Computed values

| Crystal | Space group | Theory | Elastic constant C44 [GPa] | Poisson's ratio (Hill average) | Longitudinal speed of sound in a polycrystal [km/s] | Transverse speed of sound in a polycrystal [km/s] | Elastic Debye temperature [K] | experiment |
|---|---|---|---|---|---|---|---|---|
| Mg2ZrCu | I4/mmm | EAM (force field) | 52.95 | 0.340 | 5.219 | 2.572 | 322.9 | - |
| TiFePt2 | I4/mmm | PET-OMat-S (machine-learned potential) | 113.2 | 0.248 | 4.532 | 2.624 | 355.7 | - |
| RuAuCd₂In₂ | P4/mmm | GGA-PBEsol | 19.73 | 0.391 | 3.446 | 1.460 | 176.0 | - |
| Cr₇Pt | I4/mmm | MACE-MPA-0 (machine-learned potential) | 85.77 | 0.294 | 5.615 | 3.031 | 433.7 | - |
| Mg₂Pt₃Si | R3̄m | PET-OMat-S (machine-learned potential) | 47.03 | 0.298 | 4.622 | 2.477 | 324.6 | - |
| RbIBr₆ | R3̄m | PET-MAD-S 1.6 (machine-learned potential) | 10.70 | 0.296 | 2.139 | 1.152 | 112.7 | - |
| PtGe | P6₃/mmc | PET-OMat-S (machine-learned potential) | 44.93 | 0.339 | 3.875 | 1.914 | 245.5 | PtGe (orthorhombic MnP-type, Pnma): Debye temperature 274 K (ceramic, calorimetric, low-temperature specific heat fit below 6 K) |
| MgCu8 | I4/mmm | PET-OMAD-S (machine-learned potential) | 78.20 | 0.329 | 4.896 | 2.469 | 360.4 | - |